r2SCAN+D3(BJ) predicts that neutral Al_In (site 4 of 4) in ordered In₀.₆₂₅Al₀.₃₇₅As (space group #16) (32-site supercell, all Δμ = 0 relative to the elemental phases) has an E_f of -0.35 eV.
WC gives Hf₅W (space group #65) an E_f of 0.07 eV atom⁻¹.
PET-MAD-S 1.6 (machine-learned potential) predicts that neutral Hᵢ in Ru₅Ta₄Zn (space group #123) (40-site supercell, all Δμ = 0 relative to the elemental phases) has an E_f of 0.49 eV.
HSE12 gives a (010) slab of Se₂TeY₂ (space group #71) (8.4-Å-thick slab) a calculated lowest direct bandgap of 2.833 eV.
MACE-MPA-0 (machine-learned potential) gives neutral V_S (site 1 of 7) in Cd₂MgS₇Zn₄ (space group #8) (28-site supercell, all Δμ = 0 relative to the elemental phases) an E_f of 3.76 eV.
HSE06 predicts that Pb_Mo (site 2 of 4) in Mo₁₅Ta (space group #221) (sublattice concentration 1/30) has a density of states within about 0.4 eV of the Fermi energy of 0.425 states/eV per atom.
r2SCAN gives Co4Cu7Al (space group Cm) a density of states within about 0.4 eV of the Fermi energy of 0.602 states/eV per atom, an electron spin polarization in an energy window around E_F of -49.00 % and a highest spin magnetic moment among all atomic sites of 1.749 μB.
HSE06 gives Hf substituting for Zr in ZrTaV2Ge2 (space group P4mm) (1 in 4) a density of states within about 0.4 eV of the Fermi energy of 0.310 states/eV per atom.
r2SCAN predicts that Sr4Zn2SbP3 (space group Cm) has a hole conductivity effective mass (directional harmonic mean) of 0.430 m₀ and a Sr₂ZnSb₂–Sr₂ZnP₂ mixing energy (Ibam endmembers as reference) of 26.28 meV/atom.
HISS gives neutral V_Te (next to 3 Pb) in a sheet of PbTe₂Zn (36-atom simulation cell) (remark: doubtful) an IP of 5.48 eV.
HSE06 gives Cl_O (site 3 of 11) in Magnéli phase O₁₁Ti₆ (space group #2) (sublattice concentration 1/22) a cell spin magnetic moment of 5 μB and a highest spin magnetic moment among all atomic sites of 0.786 μB.
PBEsol gives Cl_S in a sheet of Ga₂Mg₂S₂Se₃ (with 12.5% chlorine) (remark: doubtful) a cell spin magnetic moment of 0.124 μB and a highest spin magnetic moment among all atomic sites of 0.034 μB.
HSE06 gives a (0001) slab of Mg₂RuSn (space group #194) (8.6-Å-thick slab) (remark: doubtful: it includes the strain energy of another functional's geometry) an E_surf of 0.91 J/m².
HSE06 gives Sc₂YZn (space group #99) a density of states within about 0.4 eV of the Fermi energy of 0.986 states/eV per atom.
HSE06 predicts that a (0001) film of Ir₂Sc₄Si (around 15 Å in thickness, indices relative to the ordered structure's axes, outermost Sc exchanged for Y) has a calculated energy gap of 0.00 eV.
LAK predicts that a (100) slab of Pb₃S₂Se (space group #71) (6.3-Å-thick slab) has a WF of 4.35 eV.
r2SCAN gives N substituting for C in TiMnGaC (space group P-6m2) (1 in 8) a density of states within about 0.4 eV of the Fermi energy of 0.495 states/eV per atom, an electron spin polarization in an energy window around E_F of 21.58 %, a cell spin magnetic moment of 21.86 μB and a highest spin magnetic moment among all atomic sites of 3.109 μB.
LDA gives a (100) slab of CoPPd (space group #129) (7.1-Å-thick slab) (remark: doubtful: it includes the strain energy of another functional's geometry) an E_surf of 2.07 J/m².
AM05 predicts that a (010) slab of HLuOSe (space group #11) (5.8-Å-thick slab) has an EA of 2.19 eV.
HSE06 predicts that Mn_Cd in CdCu₂GeTe₄ (space group #121) (sublattice concentration 1/5) has a lattice parameter a of 6.191 Å, a c-axis lattice parameter of 12.02 Å, an average distance from the dopant site to its 4 nearest neighbors of 2.781 Å and a change in cell volume per atom of -0.345 %.
Experimentally, NbPt3 (Pmmn) has a = 4.564, b = 5.534 Å (cell quoted from ICSD 645212, on the paper's own axes). r2SCAN gives NbPt₃ (space group #59) a lattice parameter a of 4.590 Å, a length of lattice vector b of 5.571 Å, a c-axis lattice parameter of 4.894 Å, a ρ_calc of 18.00 g cm⁻³, a mean nearest-neighbour (NN) spacing of 2.779 Å and an average distance between Nb and its 12 nearest neighbours of 2.805 Å.
HSE12s predicts that the (311) surface of RhSn2 (space group Fm-3m) (11.4 Å film) has a density of states within about 0.2 eV of the Fermi energy of 0.360 states/eV per atom.
r2SCAN gives neutral Te_Sb in Bi₂Sb₂Te₃ (space group #166) (28-site supercell, all Δμ = 0 relative to the elemental phases) an E_f of 0.96 eV.
PBEsol gives O₄SrY (space group #12) a density of states within about 0.4 eV of the Fermi energy of 0.707 states/eV per atom, a G_H of 22.79 GPa, a VRH Young's modulus of 61.74 GPa, a highest phonon frequency at q = 0 for the cell used in the calculation of 1036 1/cm, a ν_VRH of 0.354 and a longitudinal sound speed in the polycrystalline material of 4.666 km/s.
r2SCAN+D3(BJ) predicts that neutral Inᵢ in Ga₂In₅P₃Sb₄ (space group #8) (42-atom simulation cell) (remark: doubtful) has a cell spin magnetic moment of 0.065 μB and a highest spin magnetic moment among all atomic sites of 0.010 μB.
TM gives AlCa₅Mg₄ (space group #123) a density of states within about 0.2 eV of the Fermi energy of 0.780 states/eV per atom.
r2SCAN+SOC predicts that neutral V_Pt (site 4 of 4) in Pt₉Sc₂Zn (space group #123) (24-atom simulation cell) has a density of states within about 0.4 eV of the Fermi energy of 0.641 states/eV per atom.
r2SCAN gives CoGa₃HfNi₃ (space group #24) an average volume per atom of 12.7 Å^3/atom.
EV93 gives Cs_K (site 1 of 2) in Cu₂K₄PSb (space group #38) (sublattice concentration 1/16) a calculated largest spacing between adjacent energy levels near the Fermi level of 1.284 eV and a calculated electronic gap between occupied and empty levels of 1.284 eV.
LDA predicts that N₃OY₈ (space group #21) (remark: doubtful: it includes the strain energy of another functional's geometry) has an Y₂O–Y₂N mixing energy (I41/amd endmembers as reference) of -11.12 meV/atom.
HSE06 gives a (100) slab of AgRhTe₄ (space group #10) (5.1-Å-thick slab) a density of states within about 0.2 eV of the Fermi energy of 0.639 states/eV per atom.
r2SCAN gives Ba_Y in AlB2-type B₂Y (sublattice concentration 1/8) a density of states within about 0.4 eV of the Fermi energy of 0.369 states/eV per atom.